DFT results

According to HSE06, rhombohedral ScCuO2 (biaxial ε_∥ = +3%, (11-20) plane) has a theoretical minimum direct band gap of 3.736 eV, a strain energy per atom of 22.44 meV atom⁻¹ and an average in-plane normal stress (+ tensile, − compressive) of 9.302 GPa. In experiments on unstrained ScCuO2 (3-layer polytype, R-3m), the optical gap is 3.88 eV (powder, UV-vis absorption spectra).

At the PBEsol level, ordered ZnS0.5Se0.5 [#8] (Cm site ordering, fraction of unlike pairs = 44%) shows an atomic volume of 20.7 Å³/atom.

At the PBEsol level, Si4CSn2Ge [P1] shows an enthalpy of formation of 0.31 eV/atom.

At the PBEsol level, Y2ZrIr3 [#123] ((001) biaxial strain, ε_∥ = +2%, ε_⊥ = 0) (remark: doubtful) shows a mean density of states in a window of roughly ±0.2 eV centred on E_F of 0.576 states/eV per atom and a strain energy per atom of 14.17 meV atom⁻¹.

At the r2SCAN+D3(BJ) level, Ti3VS3Se5 [#156] shows a mean density of states in a window of roughly ±0.4 eV centred on E_F of 0.345 states/eV per atom, a spin polarization around the Fermi energy of 10.20 % and a maximum site-projected spin moment of 1.168 μ_B.

According to LDA, Sb4Te3 [R-3m] (+5.4% shear strain between [11-20] and [0001]) has a theoretical E_gap of 0.00 eV.

According to GW (G0W0 from r2SCAN), C2N2Te3 [#62] has a theoretical minimum direct band gap of 3.060 eV.

According to GLLB-SC, wurtzite MgSe [P63mc] has an effective mass of electrons of 0.24 m_e.

At the HISS level, CS2 [#64] shows a theoretical E_gap of 4.63 eV.

At the HSE06 level, W3Sn [#223] shows a VRH Poisson's ratio of 0.295, an isotropic aggregate V_P of 5.112 km/s, a shear sound speed (polycrystalline) of 2.758 km/s and a θ_D^el of 359.6 K.

According to rVV10, C2H8ClN5O [#2] has an atomic volume of 9.5 Å³/atom. As measured, it has a volume of 9.67 Å³/atom (120 K, diffraction).

According to PET-OMat-S (machine-learned potential), L12 PdCu3 [#221] (-3% [111] uniaxial strain, lateral dimensions fixed) has a strain energy per atom of 10.05 meV atom⁻¹ and a uniaxial stress (+ tensile, − compressive) of -8.606 GPa.